First-principles data

We ran PBE+D3 on the (100) LiBaGaP2 surface (space group I-4m2, #119) (slab thickness = 4.0 Å) and found that its VBM depth below vacuum is 3.65 eV.

When a tantalum substitutional on molybdenum in a sheet of molybdic anhydride (doped with 12.5% tantalum) is calculated with PBEsol (remark: doubtful), the VBM depth below vacuum is 8.40 eV.

When the (0001) CaMg2Sb2 surface (space group P-3m1, #164) (slab thickness = 22.4 Å) is calculated with PBEsol, the VBM depth below vacuum is 3.88 eV.

When the (10-10) surface of wurtzite CdS (space group P63mc) (14.3 Å film) is calculated with r2SCAN, the VBM depth below vacuum is 6.19 eV. Measurements on CdS (P63mc) find an ionisation energy of 7.26 eV (photoemission).

We ran r2SCAN on the (010) LuScAlN3 surface (space group Imm2, #44) (slab thickness = 6.8 Å) and found that its VBM depth below vacuum is 3.72 eV.

When the (010) surface of Ga5P2As3 (space group Cm) (7.9 Å film) is calculated with PBEsol, the VBM depth below vacuum is 5.11 eV.

When an ultrathin sheet of ordered GaTe0.25Se0.25S0.5 is calculated with LDA (remark: doubtful), the VBM depth below vacuum is 5.67 eV.

When the (110) cubic indium monophosphide surface (space group F-43m, #216) (slab thickness = 16.8 Å) is calculated with HSE06@PBE, the VBM depth below vacuum is 5.56 eV. Experimentally, the (110) surface of InP (F-43m) has an ionisation energy of 5.69 eV ((110) face, photothreshold).

When the (11-20) SnSi2Ge3 surface (space group P3m1, #156) (hydrogen-terminated film, 6.2 Å thick) is calculated with LDA, the VBM depth below vacuum is 4.79 eV.

We ran LDA on an ultrathin sheet of Bi2Te2Se (space group R-3m, #166) (2L) and found that its VBM depth below vacuum is 5.30 eV.

When the (010) surface of FeAsS (space group P21/c) (5.6 Å film) is calculated with PBE (remark: doubtful), the VBM depth below vacuum is 4.96 eV.

When the (010) Bi3SbSe3Te3 surface (space group Cm, #8) (slab thickness = 4.2 Å) is calculated with SCAN, the VBM depth below vacuum is 5.09 eV.

When the (001) orthorhombic barium diiodide surface (space group Pnma, #62) (slab thickness = 21.7 Å) is calculated with PBE, the VBM depth below vacuum is 5.81 eV.

We ran PBE on the (10-10) wurtzite aluminium nitride surface (space group P63mc, #186) (slab thickness = 8.0 Å) and found that its VBM depth below vacuum is 5.59 eV. In the lab, AlN (P63mc) shows an ionisation energy of 9.5 eV (air-exposed epitaxial film, unchanged after sputter and anneal, synchrotron ARUPS).

When the (010) divanadium pentoxide surface (space group Pmmn, #59) (slab thickness = 11.6 Å) is calculated with r2SCAN, the VBM depth below vacuum is 6.50 eV.

When the (110) facet of orthorhombic tridymite (silicon(IV) oxide) (space group C2221, #20) (slab thickness = 4.4 Å) is calculated with SCAN, the VBM depth below vacuum is 8.78 eV. In the lab, SiO2 (amorphous) shows an ionisation energy of 9.4 eV.